Calculated properties

rhombohedral Mg₂Zn₃S₅ (R3m)
functional: DFT (PBEsol)
lattice constant a: 3.860 Å
lattice constant c: 47.65 Å
density: 3.282 g/cm³
mean distance to the nearest neighbour: 2.349 Å

trigonal Hg₄Sn₂S₅Te (P3m1)
functional: DFT (r2SCAN)
lattice constant a: 4.046 Å
lattice constant c: 19.56 Å
density: 7.948 g/cm³
mean distance to the nearest neighbour: 2.811 Å
shortest distance from Sn to its first shell of neighbours: 2.808 Å
longest distance from Sn to its first shell of neighbours: 3.021 Å

LaCrO3 (R-3c)
functional: DFT (PBEsol)
lattice constant a: 5.478 Å
lattice constant c: 13.12 Å
density: 6.981 g/cm³
mean distance to the nearest neighbour: 2.043 Å
lab value: a = 5.53, c = 13.354 Å (diffraction); LaCrO3 (Pnma): density = 6.65 g/cm³ (theoretical full density)

orthorhombic Hf₃CoNiSi₃ (Amm2), +0.8% equibiaxial strain in (001)
functional: DFT (PBE)
lattice constant a: 12.94 Å
lattice constant b: 3.860 Å
lattice constant c: 9.845 Å
density: 9.958 g/cm³
mean distance to the nearest neighbour: 2.462 Å
shortest distance from Hf to its first shell of neighbours: 2.697 Å

tetragonal Sc₃In₂N₅ (I4/mmm)
functional: DFT (PBEsol)
lattice constant a: 3.209 Å
lattice constant c: 22.90 Å
density: 6.120 g/cm³
mean distance to the nearest neighbour: 2.238 Å

orthorhombic GeSiO₄ (C222₁)
functional: DFT (PBE)
lattice constant a: 7.181 Å
lattice constant b: 7.190 Å
lattice constant c: 7.114 Å
density: 2.979 g/cm³
mean distance to the nearest neighbour: 1.655 Å

orthorhombic TiNbSi₄ (F222)
functional: DFT (LDA)
lattice constant a: 4.757 Å
lattice constant b: 8.211 Å
lattice constant c: 8.543 Å
density: 5.038 g/cm³
mean distance to the nearest neighbour: 2.524 Å

CuAu-ordered Ga₂PAs, ε_[001] = +1%, uniaxial
functional: DFT (PBEsol)
lattice constant a: 3.911 Å
lattice constant c: 5.601 Å
density: 4.756 g/cm³
mean distance to the nearest neighbour: 2.391 Å
shortest distance from Ga to its first shell of neighbours: 2.376 Å
longest distance from Ga to its first shell of neighbours: 2.435 Å

monoclinic Tb₂VFeO₆ (P2₁/c)
functional: PBE+U
lattice constant a: 5.345 Å
lattice constant b: 5.674 Å
lattice constant c: 9.367 Å
β of the conventional cell: 124.6 °

rhombohedral RuNi (R3̄m), -1.6% equibiaxial strain in (0001)
functional: DFT (LDA)
lattice constant a: 2.528 Å
lattice constant c: 12.45 Å
density: 11.54 g/cm³
mean distance to the nearest neighbour: 2.528 Å
shortest distance from Ni to its first shell of neighbours: 2.528 Å
longest distance from Ni to its first shell of neighbours: 2.537 Å

tetragonal Pb₃Ti₂SnO₉ (P4mm), -0.8% equibiaxial strain in (001)
functional: DFT (r2SCAN)
lattice constant a: 3.930 Å
lattice constant c: 12.75 Å
density: 8.269 g/cm³
mean distance to the nearest neighbour: 2.045 Å
shortest distance from Ti to its first shell of neighbours: 1.784 Å
longest distance from Ti to its first shell of neighbours: 2.352 Å

orthorhombic Dy₃Co₂Ge₃ (Cmcm)
functional: DFT (PBE)
lattice constant a: 4.169 Å
lattice constant b: 10.45 Å
lattice constant c: 14.01 Å

trigonal SnNCl (P3m1), ε_[11̄00] = -1%, uniaxial
functional: PBE+D3(BJ)
lattice constant a: 3.391 Å
lattice constant c: 5.529 Å
density: 5.032 g/cm³
mean distance to the nearest neighbour: 2.281 Å
shortest distance from Cl to its first shell of neighbours: 2.686 Å
longest distance from Cl to its first shell of neighbours: 2.808 Å

trigonal LaScO₃ (P3m1)
functional: DFT (PBEsol)
lattice constant a: 3.679 Å
lattice constant c: 5.780 Å
density: 5.681 g/cm³
mean distance to the nearest neighbour: 2.180 Å
lab value: LaScO3 (perovskite, Pnma): density = 5.786 g/cm³ (from unit-cell volume)

orthorhombic Mg₃CoF₈ (Cmmm), -1% equibiaxial strain in (100)
functional: DFT (PBEsol)
lattice constant a: 6.576 Å
lattice constant b: 6.503 Å
lattice constant c: 6.096 Å
density: 3.616 g/cm³
mean distance to the nearest neighbour: 1.976 Å
shortest distance from F to its first shell of neighbours: 1.958 Å

hexagonal Ta₂N (P3̄1m)
functional: DFT (PBEsol)
lattice constant a: 5.267 Å
lattice constant c: 4.917 Å
density: 15.86 g/cm³
mean distance to the nearest neighbour: 2.138 Å
lab value: a = 5.285, c = 4.919 Å (β); Ta2N (hexagonal): density = 15.81 g/cm³